First-principles data

Compound; Space group; Case; Method; Volume per atom [A^3/atom]; experiment
TaVS5; Pm; under 6 GPa pressure; PET-OMat-S (machine-learned potential); 19.0; -
rock-salt BaS; Fm-3m; -; PBE; 33.5; volume = 32.58 Å³/atom (diffraction)